Simulation summary

In the lab, W0.75Mo0.25S2 (alloy, P63/mmc) shows an optical gap of 1.9 eV (1 layer, reflectance contrast at room temperature). ordered W0.75Mo0.25S2 (Pm, no. 6) was studied in HSE06+D3(BJ), where its calculated minimum vertical band gap equals 1.972 eV.
Within HSE06, the (100) surface of CaHfV2O8 (I-4m2) (10.5 Å film) is found to have a calculated minimum vertical band gap of 4.170 eV.
Au2ZnAt4 (I-42m, no. 121) was studied in HSEsol, where its calculated minimum vertical band gap equals 0.890 eV.
Within LDA, thallium aluminum molybdate (P-3m1, no. 164) is found to have a calculated minimum vertical band gap of 3.864 eV.
The (100) surface of Al2SSe2 (Imm2, no. 44) (thickness t = 11.4 Å) was studied in HSE06, where its calculated minimum vertical band gap equals 3.439 eV.
The (11-20) surface of HgZn2S3 (R3m, no. 160) (thickness t = 7.8 Å) was studied in HSE06, where its calculated minimum vertical band gap equals 2.721 eV.
Within HSE06, the (010) surface of ordered PbS0.2Te0.8 (C2/m, no. 12) (thickness t = 4.5 Å) is found to have a calculated minimum vertical band gap of 1.659 eV.
Within HISS, the (010) surface of GaAl4PAs4 (Cm, no. 8) (thickness t = 6.0 Å) is found to have a calculated minimum vertical band gap of 1.437 eV.
Within HSE06, RuAsSe (P21/c) is found to have a calculated minimum vertical band gap of 1.589 eV.
A two-dimensional structure of Ge4SSe2Te (Pm, no. 6) (3 ML) was studied in LDA, where its calculated minimum vertical band gap equals 0.905 eV.
Within r2SCAN, the (010) surface of BeZnSe2 (Pmc21) (6.6 Å film) is found to have a calculated minimum vertical band gap of 3.075 eV.
The (10-11) surface of SrMg2As2 (P-3m1, no. 164) (thickness t = 6.8 Å) was studied in HISS, where its calculated minimum vertical band gap equals 2.470 eV.
Within HISS, the (010) surface of Cd5S2Se2Te (Cm) (6.4 Å film) is found to have a calculated minimum vertical band gap of 2.792 eV.
Within HISS+SOC, the (010) surface of SrV2O6 (C2/m) (5.4 Å film) is found to have a calculated minimum vertical band gap of 4.423 eV.
Within HISS+SOC, the (001) surface of BiGaO3 (P21/c) (15.1 Å film) is found to have a calculated minimum vertical band gap of 4.423 eV.
Within optB86b-vdW, HfSnPtSe6 (R3, no. 146) is found to have a calculated minimum vertical band gap of 1.081 eV.
The (100) surface of Mg3S2Se (Immm, no. 71) (thickness t = 5.6 Å) was studied in GW (G0W0 from PBEsol), where its calculated minimum vertical band gap equals 2.127 eV.
Within vdW-DF-cx, the (11-20) surface of AlBN2 (R3m, no. 160) (thickness t = 8.5 Å) is found to have a calculated minimum vertical band gap of 2.642 eV.
Experiment gives SiO2 (P42/mnm) an optical gap of 8.75 eV (single crystal, 290 K, optical absorption threshold). Within MS0, silica (P21/c, no. 14) is found to have a calculated minimum vertical band gap of 6.319 eV.
The (11-20) surface of LiSrP (P63/mmc, no. 194) (thickness t = 8.7 Å) was studied in r2SCAN, where its calculated minimum vertical band gap equals 1.312 eV.
Experimentally, bulk BiTeCl (polar hexagonal layered, P63mc) has a band gap of 0.7 eV (optical spectroscopy). A two-dimensional structure of bismuth tellurochloride (P63mc, no. 186) (2 ML) was studied in PBEsol, where its calculated minimum vertical band gap equals 1.070 eV.
A two-dimensional structure of Hf2ZrSe4Te2 (Cm, no. 8) (1-layer) was studied in TASK, where its calculated minimum vertical band gap equals 0.826 eV.
The (001) surface of BaCdO2 (Pnma, no. 62) (thickness t = 11.9 Å) was studied in HSE06, where its calculated minimum vertical band gap equals 2.743 eV.
Mg2Cd3STe4 (Cm, no. 8) was studied in HSE06, where its calculated minimum vertical band gap equals 2.021 eV.